First-principles data

Experimentally, MoSi2 (I4/mmm) has a volume of 13.42 Å³/atom (diffraction).
Q: What does revPBE give for hexagonal MoSi₂?
A: The volume is 13.6 Å³ per atom.

Q: What does GFN1-xTB (tight binding) give for InGa3O6 (Cm) (at 1.5 GPa)?
A: The volume is 12.3 Å³ per atom.

Task: estimate the rigid-ion Morse (force field) result for SnSiO₄ (P-3m1, no. 164).
Answer: volume 22.3 Å³ per atom

Q: What does PET-MAD-S 1.6 (machine-learned potential) give for GeSi₅ (I-4m2, no. 119) (-1% biaxial strain in the (110) plane)?
A: The volume is 20.3 Å³ per atom.